DFT results

Crystal	Space group	Case	Theory	Remark	Result	measured
Cu2GeS3	Imm2	+1.2% uniaxial strain along [001]	optB88-vdW	-	computed band gap 0.00 eV	unstrained Cu2GeS3 (Cc): band gap = 1.59 eV (exciton photoluminescence)
zirconium disulfide	#186	+2% uniaxial strain along [11-20]	HSE06+D3	-	computed smallest direct gap 2.415 eV; energy relative to the unstrained cell 3.514 meV/atom; uniaxial stress, positive in tension 2.459 GPa	-
Ti2NbAl3	Cmmm	-	optB86b-vdW	-	energy of formation -0.40 eV/atom	-
GaAlAsSb	Pmc21	+1% biaxial strain in the (100) plane	DFT-r2SCAN	-	lowest optical phonon at the zone centre (negative if imaginary) 55.19 cm⁻¹	-
SrHfPd2	P4/mmm	-	DFT-HSE06	-	bulk modulus 77 GPa	-
Li2LaBiSe2S2	#10	-	DFT-r2SCAN	-	mean electronic relative permittivity 7.202; long-wavelength refractive index (mean over directions) 2.684	-
ordered Au5Sn0.5Ge0.5	#2	-	DFT-PBEsol	-	volume 17.6 Å³/atom	-
HSbS2	#12	-	AFQMC	-	cohesive energy 3.007 eV/atom	-
Ga2AlBP4	#160	-2.25% biaxial strain in the (11-20) plane	GFN1-xTB (tight binding)	-	volume 19.1 Å³/atom	-
Y3AuNiCuAl3	P-6	-	PET-OMat-S (machine-learned potential)	without LO-TO splitting	top optical phonon 261 cm-1	-
ordered Mg0.5Zn0.5O	#123	-	PET-MAD-S 1.6 (machine-learned potential)	-	volume 9.5 Å³/atom	-
Al2NP	#26	-	mTASK	-	computed band gap 1.84 eV	-
Ti4PdHg	#123	-	DFT-HSE06	-	bulk modulus 140 GPa	-
CaSnTe2	#166	-	PET-MAD-S 1.6 (machine-learned potential)	-	energy of formation -1.05 eV/atom	-
w-boron nitride	#186	-	DFT (LDA)	-	computed smallest direct gap 8.278 eV	BN (hexagonal (layered), P63/mmc): smallest direct gap = 6.42 eV (film, 300 K, photocurrent excitation spectroscopy)
Rh2AuGe	#123	-	DFT-r2SCAN	-	volume 14.9 Å³/atom	-